Computed values

formula  symmetry  case  functional  remark  result  experiment
MnAu8Cu2  C2/m  -0.75% biaxial strain in the (100) plane  r2SCAN  -  magnetic moment 0.40 Bohr magnetons per atom  -
monoclinic InCrO$_2$  #12  -  PBEsol  -  calculated VBM–CBM gap 0.00 eV  -
tetragonal CoNiGa$_2$  #99  -  PBEsol  -  calculated VBM–CBM gap 0.00 eV  -
rhombohedral Cd$_3$Hg$_2$STe$_4$  #160  -  Stillinger-Weber (force field)  -  volume 31.9 A^3/atom  -
RhCo7  P-6m2  +2.4% biaxial strain in the (11-20) plane, other dimensions held  r2SCAN  -  electronic DOS in a window of about ±0.2 eV centered on the Fermi energy 0.823 states/eV per atom; spin polarisation near the Fermi level -65.16 %; maximum spin magnetic moment on a single atom 1.982 Bohr magnetons; energy relative to the unstrained structure 18.50 meV/atom; avg. in-plane stress (+ = tension) 10.54 GPa  -
cubic CrMn$_2$Co  #225  (110) plane strained biaxially by +0.8%  r2SCAN  -  avg. in-plane stress (+ = tension) -0.891 GPa  -
trigonal HfSnPtTe$_6$  #156  -  rev-vdW-DF2  -  formation energy per atom -0.42 eV atom⁻¹  -
LaTaN2O  P3221  -  r2SCAN  -  electron effective mass m* 0.37 m₀  -
triclinic CrPt$_4$  #2  (100) plane strained biaxially by -3.6%  r2SCAN  -  electronic DOS in a window of about ±0.4 eV centered on the Fermi energy 1.066 states/eV per atom; maximum spin magnetic moment on a single atom 2.984 Bohr magnetons  -
2H-MoTe$_2$  #194  (11-20) plane strained biaxially by +0.75%  vdW-DF3-opt2  doubtful  electron effective mass m* 0.52 m₀  -
monoclinic Ru$_2$GeSi  #4  (010) plane strained biaxially by +1.2%  r2SCAN+rVV10  doubtful: the gap is so narrow that the bands may be crossed or inverted  calculated VBM–CBM gap 0.14 eV  unstrained RuSi0.5Ge0.5 (alloy, P213): band gap 0.2 eV (electrical transport)
orthorhombic ZrMnPt$_2$  #47  (001) plane strained biaxially by -0.5%  r2SCAN  not the ground state  calculated VBM–CBM gap 0.00 eV  -
MgCdZn2Te4  Amm2  -  PBEsol  -  electron effective mass m* 0.09 m₀  -
tetragonal Sr$_2$Ca$_2$Sb$_2$Te  #139  -  PBEsol  -  harmonic mean of the directional hole effective masses 0.206 m₀  -
Sr2LaTaO6  R-3  on the lattice of Ba2LaTaO6  HSE06+BSE  doubtful  binding energy E$_b$ of the lowest-energy direct exciton 0.895 eV; excitation energy of the lowest-lying bright excitonic state 4.777 eV; refractive index at 589 nm including excitonic effects 2.133  -
trigonal In$_6$P$_4$AsSb  #156  -  PET-MAD-S 1.6 (machine-learned potential)  -  K$_0$ 59 GPa  -